DFT results

formula	symmetry	system	functional	remark	result	experiment
Ga4In4P3As5	P3m1, no. 156	Si_Ga (site 3 of 4), substitution level 1/12	r2SCAN	doubtful	substitution energy 1.55 eV	-
Sc2MgGeO6	R3, no. 146	-	HSE06	-	calculated widest gap near the Fermi level 6.299 eV; calculated gap between filled and empty levels 6.299 eV	-
CrRu2	C2/m	(001) surface, 18.1 Å film	BEEF-vdW	-	work function 4.99 eV	-
Ni2PdB	Cmcm, no. 63	(010) surface, 8.3 Å thick film	HSE03	doubtful: it includes the strain energy of another functional's geometry	surface energy 1.72 J/m²	-
ScCoTiSi2	C2/m	(010) surface, 5.8 Å film	r2SCAN	-	mean distance to the nearest neighbour 2.361 Å; distance between the film's outermost nuclei 4.391 Å; shortest distance between two atoms 2.151 Å	-
Ge2SbS3	P21/m, no. 11	2D form, layer count 2	r²SCAN+rVV10	-	calculated band gap 0.00 eV	-
AuTe2Cl	Cm	-	PBEsol	-	volume 27.8 Å³ per atom	AuTe2Cl (Cmcm): volume = 26.16 Å³/atom (diffraction)
InGaTeS5	P1	-	r2SCAN	doubtful: the cell and its end members may not have kept one structure	energy of mixing from In2TeS5 and Ga2TeS5 in the P1 structure -0.852 meV/atom	-